Calculated properties

r2SCAN+rVV10 predicts that NbSe₂Br₂ (P-1, triclinic) has an average volume per atom of 26.1 Å³ per atom. As measured, it has a volume of 26.08 Å³/atom (diffraction). r²SCAN gives Th2Al (I4/mcm) an average volume per atom of 28.2 Å³ per atom. r²SCAN predicts that IrPdSn₂ (Pmc2₁, orthorhombic) has an average volume per atom of 19.4 Å³ per atom. r²SCAN gives Ba₂Zn₂SnSi (P-6m2, hexagonal) an average volume per atom of 29.4 Å³ per atom. r²SCAN gives AgAlF₅ (Immm, orthorhombic) an average volume per atom of 12.9 Å³ per atom. r2SCAN+rVV10 predicts that PuSbSe (P4/nmm, tetragonal) has an average volume per atom of 25.7 Å³ per atom. r2SCAN+U+rVV10 gives RbCoMnCl₆ (P1, triclinic) an average volume per atom of 27.5 Å³ per atom. r2SCAN+rVV10 gives LiScGeSe₃ (P2₁/m, monoclinic) an average volume per atom of 22.1 Å³ per atom. r2SCAN+rVV10 predicts that FrAs4O6Cl (P6/mmm) has an average volume per atom of 19.2 Å³ per atom. r²SCAN gives Ba₂IrOs₃O₁₂ (C2, monoclinic) an average volume per atom of 14.4 Å³ per atom. r2SCAN+rVV10 gives NaNpI₆ (R-3, rhombohedral) an average volume per atom of 41.0 Å³ per atom. r²SCAN gives AgPd₃Se₆ (R3, rhombohedral) an average volume per atom of 21.0 Å³ per atom.